NbWS4 [P-6m2, #187], neutral S vacancy (V_S) (next to 3 W), cell size N_atoms = 24 / DFT (LDA) / average DOS within approximately ±0.4 eV of the Fermi level 0.421 states/eV per atom
Li4WO4 [I4/m, #87], (101) facet, thickness t = 8.8 Å / PET-OMat-S (machine-learned potential) / γ_surf 0.42 J/m^2
Ag2NbAsO6 [R32, #155] / DFT-PBEsol / average DOS within approximately ±0.4 eV of the Fermi level 0.128 states/eV per atom
wurtzite indium(III) antimonide, (10-10) facet, thickness t = 15.7 Å / DFT (LDA) / E_vac − E_VBM 4.67 eV [observed: InSb (F-43m): ionisation energy = 4.8 eV (sum of gap and electron affinity)]
wurtzite indium(III) nitride [P6_3mc, #186], (10-10) facet, thickness t = 6.1 Å / DFT-HSE06 / computed minimum vertical band gap 1.360 eV [observed: bulk InN (P63mc): band gap = 0.67 eV (direct)]
hexagonal gadolinia / DFT-PBEsol / average volume per atom 13.9 A^3/atom [observed: Gd2O3 (Ia-3): volume = 15.80 Å³/atom (293 K, diffraction)]
KLiSnN2 [P-4m2, #115] / PET-OMat-S (machine-learned potential) / bulk modulus B0 52 GPa
orthorhombic germanium monoselenide, free-standing 2D crystal, thickness of 2 layers / HSE06@PBE / computed E_gap 1.51 eV [observed: GeSe (Pnma): band gap = 1.26 eV (nanostructure, 4 layers, diffuse reflectance)]
NaTl (sodium thallide), film, in (110) orientation,, ca. 8 Å thick / DFT-PBE / workfunction 3.13 eV
hcp Ir [P63/mmc], (0001) surface, 20.0 Å film / DFT-PBE / workfunction 5.56 eV [observed: Ir (Fm-3m): work function = 5.67 eV (one particular crystal face)]
In5P3Sb2 [Cm] / DFT-HSE06 / computed E_gap 0.57 eV
Rb4Pd3Ni3S8 [C2, #5], Al-on-Ni substitution (Al_Ni) (site 3 of 3), on 1 of 6 sublattice sites / MACE-MPA-0 (machine-learned potential) / ΔE_sub -0.79 eV
SnCdSSe [R3m, #160], free-standing 2D crystal, 1-layer / HSE06@PBE / computed E_gap 1.73 eV
hexagonal zinc(II) selenide, (10-10) facet, thickness t = 13.8 Å / DFT-PBEsol / electron affinity 4.05 eV [observed: ZnSe (F-43m): electron affinity = 4.1 eV]
Si2GeSn [R3m], (11-20) surface, 8.2 Å film, hydrogen-capped / DFT-PBE / centre-to-centre vertical distance between the film's highest and lowest atoms other than hydrogen 6.494 Å / d_min (non-H atoms only) 2.380 Å
ordered Ga0.5Al0.5As0.5Sb0.5 [P3m1, #156], (11-20) facet, thickness t = 8.5 Å / PBE+D3 / computed E_gap 1.18 eV
Fe2Co3Ni3 [P-4m2, #115], Li-on-Ni substitution (Li_Ni) (next to 4 Co, 4 Fe and 4 Ni), 16.7% Li doping / optB88-vdW / average DOS within approximately ±0.4 eV of the Fermi level 0.918 states/eV per atom / spin polarization around the Fermi energy -37.08 % / net spin magnetic moment per cell 21.96 μ_B / largest local magnetic moment (spin contribution) 2.608 μ_B
wurtzite silicon carbide, Al-on-Si substitution (Al_Si), 25% Al-doped, under -0.5% (0001) epitaxial strain / DFT-PBEsol / computed energy separation between the highest filled and lowest empty states 0.000 eV
NaLaO2 (sodium lanthanum oxide) [I4_1/amd, #141] / DFT-PBE / computed minimum vertical band gap 3.114 eV
InCl (indium(I) chloride) [Cmcm, #63], (100) facet, thickness t = 8.6 Å / DFT-PBEsol / γ_surf 0.17 J/m^2
Nb (niobium metal) [Im-3m, #229] / DFT-PBE / lattice parameter along the a axis 3.309 Å / ρ 8.514 g/cm3 / average nearest-neighbor distance 2.866 Å / mean Nb–neighbor distance (8 nearest neighbors) 2.866 Å [observed: a = 3.3 Å (293 K, X-ray diffraction), density = 8.55 g/cm³ (298 K)]
Ru3Sb [Pm-3m], neutral Sb-on-Ru antisite, 32-atom cell, Sb-rich / DFT-PBE (remark: doubtful: it includes the strain energy of another functional's geometry) / defect formation enthalpy ΔHf 1.32 eV
CuSnO2 [P4mm, #99], free-standing 2D crystal, thickness of 3 layers / PBE+D3(BJ) / average nearest-neighbor distance 2.030 Å / thickness between the outermost atoms 9.953 Å / mean interlayer distance 4.213 Å
GdN (gadolinium mononitride) [Fm-3m, #225], (001) facet, thickness t = 7.3 Å / DFT (LDA) / γ_surf 1.14 J/m^2
Zr4CdAlC2 [P-6m2, #187], Zn-on-Al substitution (Zn_Al), -0.75% biaxial strain in the (0001) plane, 1/4 doping / DFT-PBE / ΔE_sub 0.68 eV
Cd3Hg3S2Se4 [P3m1, #156], neutral Hg vacancy (V_Hg) (site 2 of 3), relative to the pure elements, supercell of 36 atoms / DFT-PBEsol / defect formation enthalpy ΔHf 2.08 eV
NbWSi4 [C2/m], (100) surface, 12.0 Å film / DFT-PBEsol / computed E_gap 0.00 eV
TiMoN2 [P-6m2, #187], (11-20) facet, thickness t = 5.2 Å / DFT-PBEsol / computed E_gap 0.00 eV
ScRu, film, in (110) orientation,, thickness of about 9 Å, with substitution of the outermost Sc by Ti / DFT-PBE / workfunction 4.38 eV
Mo [Im-3m], (001) surface, 9.4 Å film / DFT-r2SCAN / workfunction 3.76 eV [observed: work function = 4.53 eV (bcc, single crystal, (001) face)]
Ge2SiC [P3m1, #156] / GFN1-xTB (tight binding) / average DOS within approximately ±0.4 eV of the Fermi level 0.120 states/eV per atom
NbW3S4Se4 [P3m1, #156], neutral W vacancy (V_W) (site 2 of 3), cell size N_atoms = 36 / DFT (LDA) / average DOS within approximately ±0.4 eV of the Fermi level 0.382 states/eV per atom